Computed values

According to PBEsol on HSE06 bands + spin-orbit coupling, NaSnAs (No. 156) has an electron mobility at 300 K (mean over directions) of 252.7 cm²/(V s), an electron mobility at 300 K (in the basal plane) of 286.9 cm²/(V s), an electron mobility at 300 K (along c) of 184.2 cm²/(V s), a hole mobility at 300 K (mean over directions) of 51.36 cm²/(V s), a hole mobility at 300 K (in the basal plane) of 10.37 cm²/(V s) and a hole mobility at 300 K (along c) of 133.3 cm²/(V s). According to DFT-PBEsol, K3GaP2O8 (No. 12) has a static dielectric constant of 9. According to DFT-HSE06, Sr2SeH2 (No. 139) has a lattice constant a of 3.962 Å, a lattice constant c of 12.91 Å, a density of 4.198 g/cm³ and a mean distance to the nearest neighbour of 2.624 Å. According to DFT-r2SCAN, CsK3H4 (No. 139) (ε_biax = +2.4% in the (001) plane, all other strains zero) has a mean distance to the nearest neighbour of 2.857 Å, a shortest distance from Cs to its first shell of neighbours of 3.029 Å and a longest distance from Cs to its first shell of neighbours of 3.112 Å. According to DFT-PBEsol, CaCd2ZnO4 (No. 74) has a calculated smallest direct gap of 0.625 eV. According to HSE12s, SrCu4Sb2 (No. 166) (fixed SrCu4As2 cell) has a density of states within about 0.2 eV of the Fermi level of 0.169 states/eV per atom. According to DFT-PBEsol, TaPt (No. 129) ((100) plane strained biaxially by +1.5%) has a lowest optical phonon at the zone centre (negative if imaginary) of 110.9 cm⁻¹. According to WC, Mg2CdSc6Zn3 (No. 65) has a density of states within about 0.4 eV of the Fermi level of 0.936 states/eV per atom. According to DFT-HSE06, SrCaCd4O6 (No. 5) has a volume of 14 Å³/atom. According to DFT-PBEsol, TiVMo2O6 (No. 146) ((0001) plane strained biaxially by +2.4%) (remark: doubtful: it relaxed to a cell whose proportions differ from the given one's by over 8%) has a volume of 10 Å³/atom. At the DFT (LDA) level, Sc3C (No. 166) shows a density of states within about 0.2 eV of the Fermi level of 1.155 states/eV per atom and a mean Fermi velocity of 1.545 10⁵ m/s. At the DFT-r2SCAN level, BeInAlSe4 (No. 82) shows a calculated band gap of 2.2 eV. At the vdW-DF3-opt1 level, Pt2Pd3Cu (P4/mmm) shows a volume of 14 Å³/atom. According to r2SCAN+D3(BJ)-ATM, Ca2MgZn3 (No. 166) has a formation energy of -0.2 eV/atom. At the DFT-PBEsol level, Eu4STe3 (C2/m) shows a formation energy of -1.8 eV/atom. At the SG4 level, Cd2Hg2ZnSe5 (No. 8) ((001) plane strained biaxially by +1.5%) shows a lowest optical phonon at the zone centre (negative if imaginary) of 22.98 cm⁻¹. At the DFT-HSE06 level, Y2FeZnC (No. 123) (+2.4% axial strain in the [110] direction) shows a lowest optical phonon at the zone centre (negative if imaginary) of 55.34 cm⁻¹. At the DFT (LDA) level, ScTlSSe (No. 187) shows a formation energy of -1.4 eV/atom. At the PET-MAD-S 1.6 (machine-learned potential) level, Nb2W5 (No. 166) ((0001) plane strained biaxially by -0.5%) shows a volume of 16 Å³/atom. At the SevenNet-l3i5 (machine-learned potential) level, ZnSiN2 (No. 122) shows a formation energy of -0.8 eV/atom. According to evGW0@r2SCAN, Au2ZnSiS4 (No. 82) has a calculated band gap of 1.6 eV. At the MACE-MPA-0 (machine-learned potential) level, wurtzite-derived Mg2PN3 (+0.5% axial strain in the [001] direction) shows a volume of 11 Å³/atom. Measurements on unstrained Mg2PN3 (Cmc21) find a volume of 10.87 Å³/atom (diffraction). At the DFT-r2SCAN level, Cu10InSn (No. 12) (ε_biax = -2.4% in the (010) plane, all other strains zero) shows a lowest optical phonon at the zone centre (negative if imaginary) of 48.15 cm⁻¹. According to DFT-r2SCAN, TiRh2Al3 (P4/mmm) has a formation energy of -0.9 eV/atom.